Q: What does hybrid DFT (HSE06) give for the (110) surface of CoPdAs6 in C2/m (8.9 Å film) (remark: doubtful: it includes the strain energy of another functional's geometry)?
A: The E_surf is 0.9 J m⁻².

Task: estimate the AM05 result for O substituting for N (next to 4 V and 2 W) in V2W2CN3 in Fmm2 (1 in 9).
Answer: DOS near E_F (about ±0.4 eV) 0.398 states/eV per atom

Task: estimate the GAM result for a molybdenum dopant on an iron site (Mo_Fe) in scandium iron carbide ScFeC₂ in P4/nmm, tetragonal (on 1 of 8 sublattice sites).
Answer: DOS near E_F (about ±0.4 eV) 0.522 states/eV per atom, spin polarisation of the electronic states near the Fermi level -32.38 %, total spin magnetic moment of the cell 8.676 μ_B and maximum local spin moment 1.807 μ_B

Q: What does hybrid DFT (HSE06) give for MgZrAuAg intermetallic in F4̄3m, cubic?
A: The DOS near E_F (about ±0.4 eV) is 0.394 states/eV per atom.

Task: estimate the HISS result for Nb2Ni in I4/mcm.
Answer: DOS near E_F (about ±0.2 eV) 0.819 states/eV per atom

Task: estimate the rev-vdW-DF2 result for a sheet of SbNbSe₄ in C2/m, monoclinic (1 layer thick).
Answer: WF 5.5 eV

Task: estimate the DFT (PBEsol) result for MnAuZn2 in I-4m2.
Answer: C12 85.90 GPa, C13 122.2 GPa, C33 146.7 GPa, C44 67.89 GPa, maximum local spin moment 3.569 μ_B and VRH Poisson's ratio 0.371

Task: estimate the hybrid DFT (HSE06) result for a sheet of NbSn3S8.
Answer: DOS near E_F (about ±0.4 eV) 0.137 states/eV per atom

Q: What does N12 give for CuMnGaSeS₂ in P1, triclinic (remark: not the ground state)?
A: The maximum local spin moment is 4.101 μ_B.

Task: estimate the DFT (r2SCAN) result for neutral antisite nitrogen on the arsenic sublattice (N_As) in B₃NPAs in Cm, monoclinic (24 atoms/cell).
Answer: average outward breathing displacement of the defect's nearest neighbours -0.167 Å and maximum displacement of a host atom from its unrelaxed position 0.363 Å

Task: estimate the PET-OMAD-S+D3(BJ) (machine-learned potential) result for a sheet of hafnium tin sulfide Hf₄SnS₁₀ in C2/m, monoclinic (1 layer thick).
Answer: cleavage energy E_cl 0.6 J m⁻²

Q: What does hybrid DFT (HSE06) give for the barium magnesium arsenide BaMg₂As₂ in I4/mmm, tetragonal?
A: The calculated direct gap E_g,dir is 1.714 eV.

Task: estimate the HSEsol result for neutral oxygen at an interstitial site (Oᵢ) in magnesium silver fluoride Mg₂AgF₅ in Cmcm, orthorhombic (48 atoms/cell).
Answer: calculated HOMO-LUMO gap 2.215 eV, total spin magnetic moment of the cell 2 μ_B and maximum local spin moment 1.201 μ_B

Task: estimate the WC result for a neutral Bi vacancy (6-fold site) in Au2Bi3 in P63/mmc (30-atom cell, Au-rich) (remark: doubtful: it includes the strain energy of another functional's geometry).
Answer: defect formation energy 1.6 eV

Task: estimate the r²SCAN+D3(BJ) result for Cl substituting for Se in TaMo3S7Se in P3m1 (1 in 4).
Answer: unit-cell edge length a 3.221 Å, c-axis lattice parameter 24.65 Å, average of the 3 shortest interatomic distances from the doping site 2.493 Å and lattice volume change on a per-atom basis -0.682 %

Task: estimate the HSEsol result for a (110) slab of titanium niobium nitride Ti₂Nb₃N₅ in I4/mmm, tetragonal (4.3 Å thin film).
Answer: DOS near E_F (about ±0.2 eV) 0.341 states/eV per atom

Q: What does DFT (r2SCAN) give for the ordered Ga₀.₈Al₀.₂P₀.₂Sb₀.₈(100) surface in Imm2, orthorhombic (6.4 Å thin film)?
A: The ionization potential (IP) is 4.8 eV.

Q: What does MACE-MPA-0 (machine-learned potential) give for a neutral vacancy on the calcium sublattice (V_Ca) in Ca₂Au₈Sn intermetallic in P1̄, triclinic (relative to the pure elements, supercell of 33 atoms)?
A: The defect formation energy is 2.9 eV.

Q: What does rVV10 give for a neutral vacancy on the sulfur sublattice (v_S) (site 5 of 8) in tantalum tungsten vanadium sulfide Ta₂WVS₈ in P3m1, trigonal (36 atoms/cell)?
A: The average outward breathing displacement of the defect's nearest neighbours is 0.346 Å and the maximum displacement of a host atom from its unrelaxed position is 1.458 Å.

Q: What does hybrid DFT (HSE06) give for LaPd₄Ga intermetallic in Cmmm, orthorhombic?
A: The formation energy is -1.0 eV/atom.

Task: estimate the DFT (r2SCAN) result for Sc2AgCd in Pmma.
Answer: unit-cell edge length a 4.930 Å, unit cell dimension b 3.446 Å, c-axis lattice parameter 9.847 Å, density ρ 6.159 g/cm3, mean NN distance 2.955 Å and mean separation ⟨d⟩ between cadmium and its 14 closest neighbors 3.225 Å

Q: What does vdW-DF3-opt2 give for neutral antisite gallium on the aluminum sublattice (Ga_Al) (site 1 of 2) in ordered In₀.₁₂₅Ga₀.₆₂₅Al₀.₂₅Sb in P1, triclinic (relative to the pure elements, supercell of 32 atoms) (remark: doubtful: it includes the strain energy of another functional's geometry)?
A: The defect formation energy is 0.1 eV.

Q: What does DFT (r2SCAN) give for Y₃LuSc₄In₄O₂ in Amm2, orthorhombic?
A: The formation energy is -1.4 eV/atom.

Q: What does DFT (LDA) give for VMoPt₁₄ intermetallic in P4/mmm, tetragonal?
A: The DOS near E_F (about ±0.4 eV) is 1.047 states/eV per atom, the spin polarisation of the electronic states near the Fermi level is 4.56 % and the maximum local spin moment is 0.381 μ_B.

Task: estimate the DFT (PBEsol) result for a neutral vacancy on the tantalum sublattice (V_Ta) in ZrTa₂ intermetallic in Fd3̄m, cubic (24 atoms/cell).
Answer: DOS near E_F (about ±0.4 eV) 1.306 states/eV per atom

Q: What does SevenNet-l3i5 (machine-learned potential) give for MgHgZn6SeSTe6 in Cm?
A: The transverse wave speed c_T in a polycrystalline solid is 1.825 km s⁻¹ and the Debye temperature from elastic constants is 198.3 K.

Task: estimate the PET-OMAD-S (machine-learned potential) result for Sc₂Se₂Te in Immm, orthorhombic (remark: without LO-TO splitting).
Answer: highest optical phonon frequency at Γ 251 cm^-1

Q: What does EAM (force field) give for a (0001) slab of Ti₈Ta₆Al intermetallic in R3̄, rhombohedral (11.2 Å thin film)?
A: The E_surf is 1.3 J m⁻².

As measured, bulk RuAl2 (Fddd) has a band gap of 0.3 eV (polycrystal, 95% dense, Arrhenius fit of resistivity above 500 K).
Q: What does revTPSS give for the (001) surface of RuAl2 in I4/mmm (4.2 Å film)?
A: The calculated band gap is 0.0 eV.

Q: What does r²SCAN+D4 give for the neutral arsenic self-interstitial (Asᵢ) in ordered In₀.₇₅Ga₀.₂₅As in P4̄m2, tetragonal (32 atoms/cell) (remark: doubtful: the moment doesn't fit the electron count, so bands are partly filled on this k-mesh)?
A: The calculated HOMO-LUMO gap is 0.000 eV.

Q: What does DFT (r2SCAN) give for a neutral vacancy on the copper sublattice (V_Cu) (site 1 of 3) in MgCu₉In₂ intermetallic in C2/m, monoclinic (36 atoms/cell)?
A: The average outward breathing displacement of the defect's nearest neighbours is -0.039 Å and the maximum displacement of a host atom from its unrelaxed position is 0.048 Å.

Q: What does r²SCANh give for Se substituting for Te (next to 2 Na and 3 Zr) in NaCuZrTe3 in Pnma (1 in 24)?
A: The calculated largest energy gap near the Fermi level is 0.653 eV and the calculated HOMO-LUMO gap is 0.653 eV.